VCrP$_2$O$_8$F$_2$ (P-1)
functional: r2SCAN+rVV10
remark: doubtful
calculated largest gap near E$_F$: 0.628 eV

GaF$_3$ (gallium fluoride) (Cmcm), neutral vacant F site (Va$_{F}$) (site 4 of 4), 24-atom supercell
functional: GW (G0W0 from r2SCAN)
calculated largest gap near E$_F$: 4.724 eV
calculated highest occupied to lowest unoccupied eigenvalue gap: 2.987 eV
experimental value: undoped GaF3 (rhombohedral, R-3c): band gap = 9.6 eV

Ga$_2$S$_2$Te (I4$_1$md), Ga-site Ca (Ca$_{Ga}$), x_Ca = 25%
functional: r2SCAN+SOC
calculated largest gap near E$_F$: 1.189 eV
calculated highest occupied to lowest unoccupied eigenvalue gap: 0.562 eV

Ga$_8$AsSb$_7$ (P2), neutral antisite As on the Ga sublattice (As$_{Ga}$) (site 2 of 4), 32-atom supercell
functional: DFT-HSE06
calculated largest gap near E$_F$: 0.257 eV
calculated highest occupied to lowest unoccupied eigenvalue gap: 0.257 eV

BiSc$_2$SbTe$_6$ (P1), Sc-site Y (Y$_{Sc}$) (site 2 of 2), 1 out of 6
functional: r2SCAN+rVV10
calculated largest gap near E$_F$: 0.855 eV
calculated highest occupied to lowest unoccupied eigenvalue gap: 0.855 eV

wurtzite InP (P63mc)
functional: CAM-B3LYP
calculated largest gap near E$_F$: 3.737 eV
calculated highest occupied to lowest unoccupied eigenvalue gap: 3.737 eV
experimental value: InP (P63mc): band gap = 1.42 eV (nanostructure, 300 K, photoluminescence)

double perovskite RuLa$_2$LiO$_6$
functional: vdW-DF2
remark: not the ground state
calculated largest gap near E$_F$: 0.367 eV
calculated highest occupied to lowest unoccupied eigenvalue gap: 0.367 eV

YAgZrS$_4$ (yttrium silver zirconium sulfide) (Imma)
functional: DFT (LDA)
calculated largest gap near E$_F$: 0.457 eV
calculated highest occupied to lowest unoccupied eigenvalue gap: 0.457 eV

hexagonal Mg$_3$BN$_3$, N-site F (F$_{N}$) (4-fold site), 1 out of 18
functional: DFT-PBEsol
calculated largest gap near E$_F$: 1.398 eV
calculated highest occupied to lowest unoccupied eigenvalue gap: 1.398 eV

Al$_2$Ga$_3$PAs$_4$ (Cm)
functional: DFT-PBEsol
calculated largest gap near E$_F$: 1.095 eV
calculated highest occupied to lowest unoccupied eigenvalue gap: 1.095 eV

Be$_2$Cl$_3$I (Cm), neutral vacant Cl site (Va$_{Cl}$) (site 1 of 3), 36-atom supercell
functional: DD-r2SCANH
calculated largest gap near E$_F$: 4.663 eV
calculated highest occupied to lowest unoccupied eigenvalue gap: 4.663 eV
net spin magnetic moment per cell: 1 μ_B
maximum local spin moment: 0.168 μ_B

AlGa$_3$As$_2$Sb$_2$ (Cmm2), neutral antisite Ga on the Al sublattice (Ga$_{Al}$), 32-atom supercell
functional: DFT-HSE06
calculated largest gap near E$_F$: 0.772 eV
calculated highest occupied to lowest unoccupied eigenvalue gap: 0.772 eV

MnB$_2$TiO$_6$ (R-3), B-site Al (Al$_{B}$), x_Al = 25%
functional: DFT-r2SCAN
calculated largest gap near E$_F$: 1.393 eV
calculated highest occupied to lowest unoccupied eigenvalue gap: 1.393 eV

MnGa$_2$S$_4$ (manganese gallium sulfide) (I-4), Ga-site Sn (Sn$_{Ga}$) (site 1 of 2), 1 out of 10
functional: DFT-PBEsol
remark: doubtful
calculated largest gap near E$_F$: 0.478 eV
experimental value: undoped MnGa2S4 (I-4): band gap = 3.75 eV (single crystal, along c, spectroscopic ellipsometry)

HgZnS$_2$ (mercury zinc sulfide) (Pm), neutral vacant S site (Va$_{S}$) (site 6 of 6), 24-atom supercell
functional: DFT-HSE06
calculated largest gap near E$_F$: 1.708 eV
calculated highest occupied to lowest unoccupied eigenvalue gap: 1.708 eV

TaNbO$_5$ (tantalum niobium oxide) (C2), neutral antisite Ta on the Nb sublattice (Ta$_{Nb}$), 28-atom supercell
functional: evGW0@r2SCAN
calculated largest gap near E$_F$: 4.477 eV
calculated highest occupied to lowest unoccupied eigenvalue gap: 4.477 eV

HfZr$_2$SnSe$_8$ (hafnium zirconium tin selenide) (P-3m1), Sn-site Ga (Ga$_{Sn}$), 1 out of 4
functional: r2SCAN+D3(BJ)
remark: doubtful: the moment doesn't fit the electron count, so bands are partly filled on this k-mesh
calculated largest gap near E$_F$: 0.572 eV
calculated highest occupied to lowest unoccupied eigenvalue gap: 0.000 eV

ZrSiO4 (I41/amd), Se substituting for Si, 1 in 6
functional: DFT-r2SCAN
calculated largest gap near E$_F$: 3.445 eV
calculated highest occupied to lowest unoccupied eigenvalue gap: 3.445 eV
experimental value: undoped ZrSiO4 (I41/amd): band gap = 7.1 eV (estimate from synchrotron-excited luminescence spectra)

monoclinic WO$_3$ (P2$_1$/c), W-site Sn (Sn$_{W}$) (site 1 of 2), 1 out of 8
functional: DFT-HSE06
remark: doubtful: a hybrid seldom loses a moment, so this one has probably kept a false state from its start
calculated largest gap near E$_F$: 2.217 eV
calculated highest occupied to lowest unoccupied eigenvalue gap: 0.000 eV
net spin magnetic moment per cell: 0.001 μ_B
maximum local spin moment: 0.105 μ_B
experimental value: undoped WO3 (P21/c): band gap = 2.6 eV

ZnO2 (Pa-3), Pd substituting for Zn, 1 in 16
functional: DFT-HSE06
calculated largest gap near E$_F$: 3.095 eV
calculated highest occupied to lowest unoccupied eigenvalue gap: 3.095 eV
net spin magnetic moment per cell: 2 μ_B
maximum local spin moment: 1.367 μ_B
experimental value: ZnO2 (Pa-3): band gap = 4.6 eV (nanostructure, optical absorption)

scheelite ZrGeO$_4$, O-site Si (Si$_{O}$), x_Si = 6.25%
functional: DFT-HSE06
calculated largest gap near E$_F$: 2.591 eV
calculated highest occupied to lowest unoccupied eigenvalue gap: 2.591 eV

zircon-type VLaO$_4$, vanadium-site Bi (Bi$_{V}$), 1 out of 6
functional: DFT-HSE06
calculated largest gap near E$_F$: 3.430 eV
calculated highest occupied to lowest unoccupied eigenvalue gap: 3.430 eV
experimental value: undoped VLaO4 (monoclinic monazite, P21/c): band gap = 3.5 eV (powder)

WMoTe$_4$ (tungsten molybdenum telluride), 2D sheet
functional: DFT-HSE06
calculated largest gap near E$_F$: 1.506 eV
calculated highest occupied to lowest unoccupied eigenvalue gap: 1.506 eV

Ga$_4$PAsSb$_2$ (I-4), P-site Te (Te$_{P}$), 1 out of 4
functional: DFT-r2SCAN
calculated largest gap near E$_F$: 0.680 eV
calculated highest occupied to lowest unoccupied eigenvalue gap: 0.000 eV

YSc$_5$N$_6$ (yttrium scandium nitride) (P4/mmm), Sc-site Hf (Hf$_{Sc}$) (site 2 of 3), 1 out of 20
functional: DFT-HSE06
calculated largest gap near E$_F$: 0.761 eV
calculated highest occupied to lowest unoccupied eigenvalue gap: 0.000 eV

triclinic WCuO$_4$, W-site Y (Y$_{W}$), 1 out of 4
functional: r2SCAN0
remark: not the ground state; doubtful
calculated largest gap near E$_F$: 2.823 eV
experimental value: undoped WCuO4 (P-1): band gap = 2.25 eV

KFeO2 (I-42d), Ag substituting for K, 1 in 8
functional: HISS
calculated largest gap near E$_F$: 4.610 eV
calculated highest occupied to lowest unoccupied eigenvalue gap: 4.610 eV
net spin magnetic moment per cell: 0.000 μ_B
maximum local spin moment: 3.957 μ_B

Cs$_7$Fe$_4$F$_{15}$ (cesium iron fluoride) (P2$_1$/c), Fe-site Ga (Ga$_{Fe}$) (site 1 of 2), 1 out of 8
functional: PBE0
remark: doubtful
calculated largest gap near E$_F$: 1.962 eV

Ag2CO3 (P21/m), Bi substituting for Ag, 1 in 12
functional: DFT (LDA)
calculated largest gap near E$_F$: 0.556 eV
calculated highest occupied to lowest unoccupied eigenvalue gap: 0.556 eV
experimental value: undoped Ag2CO3 (monoclinic, P21/m): band gap = 2.5 eV

Cs$_2$SnSb$_2$ (cesium tin antimonide) (C2/c)
functional: r2SCAN0
calculated largest gap near E$_F$: 2.049 eV
calculated highest occupied to lowest unoccupied eigenvalue gap: 2.049 eV

Cd3HgSe4 (Pmn21), Au substituting for Hg, 1 in 4
functional: DFT-HSE06
calculated largest gap near E$_F$: 0.870 eV
calculated highest occupied to lowest unoccupied eigenvalue gap: 0.000 eV

In$_3$Ga$_4$AlN$_8$ (indium gallium aluminum nitride) (P3m1), neutral vacant In site (Va$_{In}$) (site 1 of 3), 48-atom supercell
functional: DFT-HSE06
remark: doubtful
calculated largest gap near E$_F$: 0.375 eV
calculated highest occupied to lowest unoccupied eigenvalue gap: 0.375 eV